At the GGA-PBEsol level, Li₂AuGe (F-43m) shows a mean atomic volume of 15 Å³ per atom. When it is measured, the volume is 14.68 Å³/atom (diffraction).

At the r²SCAN level, ordered CaIn₁.₅Ga₀.₅Te₄ (Pm) shows a mean atomic volume of 34 Å³ per atom.

At the SevenNet-0 (machine-learned potential) level, Tl₂PtBr₅F (I4mm) shows a mean atomic volume of 30 Å³ per atom.

At the GGA-PBEsol level, rock salt titanium carbide (uniaxially strained by +1.5% along [110]) shows a mean atomic volume of 10 Å³ per atom. As measured, unstrained TiC (Fm-3m) has a volume of 10.13 Å³/atom (diffraction).